Computed values

trigonal CaScHf₄Pt₄Cu₂Sn₅Sb (P3m1, #156) by HSE06 hybrid DFT => calculated band gap 0.28 eV
orthorhombic Ba₂TlBi₂ (Immm, #71) by r2SCAN meta-GGA => formation energy -0.84 eV/atom
trigonal CoAl₅B₆O₁₈ (P3̄, #147), temperature: 300 by Boltzmann equation in PET-MAD, on a structure that the potential relaxed and DFT didn't => share of the heat-carrying phonons' scattering that is by four-phonon collisions at 300 K by the Boltzmann equation in a learned potential 2.0 %, free path beyond which half of the heat is carried at 300 K by the Boltzmann equation in a learned potential 51.1 nm, lattice thermal conductivity along a at 300 K by the Boltzmann equation in a learned potential 34.96 W/(m K), lattice thermal conductivity along b at 300 K by the Boltzmann equation in a learned potential 34.96 W/(m K), lattice thermal conductivity along c at 300 K by the Boltzmann equation in a learned potential 30.50 W/(m K)
monoclinic Ti₇Pd₉Sb₉ (C2, #5) by DFT (PBEsol) => magnetic moment 0.00 μB/atom
rhombohedral Sc₃HfTiN₅ (R3m, #160) by r2SCAN meta-GGA => contrast of the reflectance between polarisations at 555 nm 5 points
4Hb-TaS₂ by r2SCAN, for the best-conducting or the mean polarisation (remark: above a zero of ε1 at 1.46 eV that is too damped to count) => energy of the lowest plasmon for the best-conducting or the mean polarisation 21.85 eV
1T-NbS₂ by rev-vdW-DF2 => density 4.57 g/cm³, energy above competing phases 35 meV/atom, states at Fermi level 0.59 per eV per atom [expt.: NbS2 (phase not stated): density 4.4 g/cm³]
stannite-type Cu₂FeGeS₄ by r2SCAN+U => volume 18.7 Å³/atom [expt.: volume 18.63 Å³/atom (diffraction)]
rhombohedral Ga₃Rh₅O₁₂ (R3, #146), temperature: 300 by r2SCAN meta-GGA => lattice thermal conductivity along c at 300 K by the Boltzmann equation in r2SCAN 24.33 W/(m K)
cubic Mn₂TiGe (Fm3̄m, #225), (210) surface plane by r2SCAN meta-GGA => surface energy 1.57 J/m2
rhombohedral GeSb₂Te (R3m, #160) by r2SCAN meta-GGA => magnetic moment 0.00 μB/atom
trigonal Ag₃Be₈Ga₂AlO₁₄ (P3̄m1, #164) by r2SCAN meta-GGA => magnetic moment 0.00 μB/atom